Calculated properties

Crystal	Space group	Case	Theory	Result	experimental value
CClN	Pmmn	at 1.5 gigapascals	HSE06+D3	lattice parameter a 3.672 Å; cell parameter along the b axis 5.409 Å; unit cell dimension c 5.568 Å; density ρ 1.846 g/cm^3; average nearest-neighbor distance ⟨d_NN⟩ 1.304 Å; shortest C nearest-neighbour distance 1.156 Å	CClN (Pmmn): a = 3.977, b = 5.684, c = 5.74 Å (diffraction, on the paper's own axes)
B19 VPt	-	ε_[001] = +3%, uniaxial	r²SCAN	lattice parameter a 4.328 Å; cell parameter along the b axis 2.671 Å; unit cell dimension c 4.921 Å; density ρ 14.36 g/cm^3; average nearest-neighbor distance ⟨d_NN⟩ 2.652 Å; shortest Pt nearest-neighbour distance 2.652 Å	VPt (Pmma): a = 4.42 Å (on the paper's own axes)